First-principles data

compound & space group & experiment & method & volume [Å³ per atom] \\
\hline
USi$_2$B$_2$ & C2/m & - & r2SCAN & 13.1 \\
Bi$_2$Sn$_5$Te$_6$Se$_2$ & P$\bar{3}$m1 & - & r²SCAN+rVV10 & 31.3 \\
Sc$_4$AlAs & I422 & - & r2SCAN & 21.1 \\
hexagonal elpasolite Cs$_2$NaFeF$_6$ & - & volume = 17.39 Å³/atom (diffraction) & PBE & 18.3 \\
Cs$_2$KAu$_3$P$_2$ & R$\bar{3}$m & - & HSEsol & 30.6 \\
Ba$_2$SbBSe$_5$ & Cm & - & r²SCAN+rVV10 & 30.9 \\
Nd(OH)$_3$·2H$_2$O & Pnma & - & r²SCAN+rVV10 & 8.2 \\
Rh$_3$Ge & Pm$\bar{3}$m & - & PBE & 14.2 \\
SiC & Imm2 & SiC (R3m): volume = 10.35 Å³/atom (diffraction) & PBE & 10.7 \\
Th$_3$Zr$_2$Pt$_5$Sn$_5$ & R3m & - & r2SCAN & 24.3 \\
CsHg2Br5 & P21/m & volume = 35.19 Å³/atom (diffraction) & PBE & 40.3 \\
Sr$_2$IrH$_5$ & I4mm & - & r²SCAN+rVV10 & 13.7 \\